DFT results

crystal	space group	case	method	remark	result	observed
Cu2HgPbS3Se	Cm	-	GGA-PBEsol	-	volume 22.5 Å³/atom	-
Mn3Sn	Fm-3m	-1.5% uniaxial strain along [001]	OFR2	not the ground state	volume 14.1 Å³/atom	unstrained Mn3Sn (P63/mmc): volume = 15.77 Å³/atom (diffraction)
strontium titanium hydride (SrTiH4)	R-3m, no. 166	at 8 GPa	vdW-DF3-opt2	-	average DOS within approximately ±0.2 eV of the Fermi level 0.331 states/eV per atom	-
Zr4HfSiN2	P-6m2, no. 187	+2.4% biaxial strain in the (0001) plane, other dimensions held	mBEEF	-	average DOS within approximately ±0.2 eV of the Fermi level 0.640 states/eV per atom	-
ordered Sn0.1Ge0.3Si0.6	I-4m2, no. 119	-	HSEsol	-	calculated band gap 0.79 eV	-
thallium calcium lead bromide (Tl2CaPbBr6)	Fm-3m, no. 225	-	GGA-PBEsol	-	volume 37.1 Å³/atom	-
LaHAt2	R3m	-	rev-vdW-DF2	-	enthalpy of formation -1.33 eV atom⁻¹	-
WMo3S2Te6	Imm2, no. 44	+1.5% biaxial strain in the (010) plane	r2SCAN+rVV10	-	longest Mo bond length in the first coordination shell 2.749 Å; strain perpendicular to the (010) plane -0.787 %	-